DFT results

crystal, symmetry, case, functional, average volume per atom [Å³ per atom], expt.
tetragonal AlTlNi₆N₂, #123, +1.5% biaxial strain in the (001) plane, r2SCAN meta-GGA, 11.2, -
hexagonal ZnZrP, #189, -, PBE+rVV10L, 16.1, -
hexagonal Cr₂CN, #187, +2.4% biaxial strain in the (10-10) plane, PET-OMat-S (machine-learned potential), 8.5, -
monoclinic SiGe, #8, -, MACE-MPA-0 (machine-learned potential), 21.7, -
rhombohedral Ga₅B₂N₇, #160, -, PET-OMat-S (machine-learned potential), 10.1, -
cubic AgMg₂Li, #225, -, r²SCAN+D3(BJ), 17.8, -
orthorhombic Ni₂Pd₃CoFe₂, #47, -1.5% biaxial strain in the (100) plane, MACE-MPA-0 (machine-learned potential), 12.9, -
rhombohedral Cd₂SeTe, #160, -, PET-OMAD-S+D3(BJ) (machine-learned potential), 30.0, -
orthorhombic ZnNaHCl₂, #47, -, DFT (PBE), 17.6, -
hexagonal BiTaSc₂N₄, #187, -1.5% uniaxial strain along [1-100], DFT (PBE), 12.3, -
hexagonal ZrMoN₂, #187, -, LAK, 11.3, -
monoclinic WHfO₅, #6, -, DFT (PBE), 14.0, -
1T-hafnium diselenide, #164, at 4 GPa, r²SCAN+D3(BJ), 23.0, -
D03 Fe3Ga, Fm-3m, -, DFT-LDA, 11.1, Fe3Ga (Pm-3m): volume 12.45 Å³/atom (diffraction)
trigonal Ga₄In₄P₃As₅, #156, -, MACE-MPA-0 (machine-learned potential), 25.7, -
CrTaS4, P-6m2, +3% biaxial strain in the (0001) plane, rev-vdW-DF2, 18.6, -